TM run on CoCu5 (No. 10) finished: density of states within about 0.2 eV of the Fermi level = 0.500 states/eV per atom, spin polarisation near the Fermi level = -38.30 %, largest spin moment on one atom = 1.472 μB
optB88-vdW run on Ni3Sb4 (C2/m), at 7.5 GPa finished: density of states within about 0.2 eV of the Fermi level = 0.481 states/eV per atom
PBEsol run on Ru2NiGa2 (No. 107) finished: density of states within about 0.2 eV of the Fermi level = 1.281 states/eV per atom
r2SCAN run on iron monoaluminide (No. 221), under uniaxial strain of +1% in the [110] direction finished: density of states within about 0.2 eV of the Fermi level = 1.002 states/eV per atom, mean Fermi velocity = 3.042 10⁵ m/s, spin polarisation near the Fermi level = -81.91 %, largest spin moment on one atom = 0.897 μB, energy relative to the unstrained cell = 0.153 meV/atom, uniaxial stress, positive in tension = -0.429 GPa; vs measured: unstrained FeAl (Pm-3m): ordered moment = 0 μB (for Fe)
r²SCAN+D3(BJ) run on Zr2VS2Se4 (P3m1) finished: density of states within about 0.2 eV of the Fermi level = 0.251 states/eV per atom, spin polarisation near the Fermi level = 73.84 %, largest spin moment on one atom = 1.456 μB
LDA run on In2AlP3 (No. 12), +1.5% (001) biaxial strain finished: density of states within about 0.2 eV of the Fermi level = 0.326 states/eV per atom
HSE06 run on B2 NiTi (No. 221), P = 16 GPa finished: density of states within about 0.2 eV of the Fermi level = 0.703 states/eV per atom, mean Fermi velocity = 5.948 10⁵ m/s
TM run on Ru2FeAl (Fm-3m), -0.8% biaxial strain in the (110) plane (remark: not the ground state) finished: density of states within about 0.2 eV of the Fermi level = 0.644 states/eV per atom, mean Fermi velocity = 3.239 10⁵ m/s, spin polarisation near the Fermi level = 72.28 %, largest spin moment on one atom = 2.657 μB
r2SCAN run on Mg5Zr3 (No. 139) finished: density of states within about 0.2 eV of the Fermi level = 0.959 states/eV per atom
GAM run on iodine (No. 139), P = 2 GPa finished: density of states within about 0.2 eV of the Fermi level = 0.494 states/eV per atom, mean Fermi velocity = 12.30 10⁵ m/s
PBEsol run on InAlPAs (No. 109) finished: density of states within about 0.2 eV of the Fermi level = 0.384 states/eV per atom
TPSS run on AgAl (Pm-3m), on the lattice of AgIn finished: density of states within about 0.2 eV of the Fermi level = 0.448 states/eV per atom, mean Fermi velocity = 10.34 10⁵ m/s
LDA run on Ti4CuAl (No. 123), +1.5% (110) biaxial strain finished: density of states within about 0.2 eV of the Fermi level = 0.959 states/eV per atom
rMS-RPBEl run on Nb3Ru4In (No. 166), -1.5% (0001) biaxial strain finished: density of states within about 0.2 eV of the Fermi level = 1.016 states/eV per atom
PBEsol run on PrPtPdAl (No. 186), lattice parameters set to PrPtPdIn values finished: density of states within about 0.2 eV of the Fermi level = 2.332 states/eV per atom, spin polarisation near the Fermi level = 79.06 %, largest spin moment on one atom = 1.900 μB
HSE06 run on YNi2B2 (No. 70), under uniaxial strain of -1% in the [001] direction finished: density of states within about 0.2 eV of the Fermi level = 0.334 states/eV per atom, energy relative to the unstrained cell = 0.547 meV/atom, uniaxial stress, positive in tension = -1.503 GPa
r2SCAN run on CoNiCu3Al5 (No. 8) finished: density of states within about 0.2 eV of the Fermi level = 0.344 states/eV per atom
GFN1-xTB (tight binding) run on ZrNbSe4 (No. 10) (remark: doubtful: it relaxed to a cell whose proportions differ from the given one's by over 8%) finished: density of states within about 0.2 eV of the Fermi level = 1.234 states/eV per atom
PBEsol run on alpha′-CoFe finished: density of states within about 0.2 eV of the Fermi level = 0.792 states/eV per atom, mean Fermi velocity = 3.340 10⁵ m/s, spin polarisation near the Fermi level = -63.47 %, largest spin moment on one atom = 2.725 μB; vs measured: ordered moment = 2.9 μB (for Fe)
r2SCAN run on Al2F3 (No. 12) finished: density of states within about 0.2 eV of the Fermi level = 0.050 states/eV per atom
HSE06 run on MgTaPt6 (P4/mmm) finished: density of states within about 0.2 eV of the Fermi level = 0.359 states/eV per atom, shear modulus (Hill average) = 101.7 GPa, Young's modulus (Hill average) = 267.0 GPa, elastic constant C11 = 329.3 GPa, elastic constant C12 = 181.6 GPa, elastic constant C13 = 201.1 GPa
SCAN run on NbWGe2Si2 (No. 12), P = 10 GPa finished: density of states within about 0.2 eV of the Fermi level = 0.240 states/eV per atom
PBEsol run on Mn3Sn (No. 223) (remark: not the ground state) finished: density of states within about 0.2 eV of the Fermi level = 1.542 states/eV per atom, spin polarisation near the Fermi level = 58.78 %, largest spin moment on one atom = 1.531 μB, energy relative to the P63/mmc structure = 134.8 meV/atom; vs measured: Mn3Sn (P63/mmc): ordered moment = 2.54 μB (single crystal, for Mn, single-crystal neutron diffraction at 300 K)
LDA run on CoCuAuNi2 (No. 99), +1.6% (001) biaxial strain finished: density of states within about 0.2 eV of the Fermi level = 0.993 states/eV per atom, spin polarisation near the Fermi level = -56.56 %, largest spin moment on one atom = 1.708 μB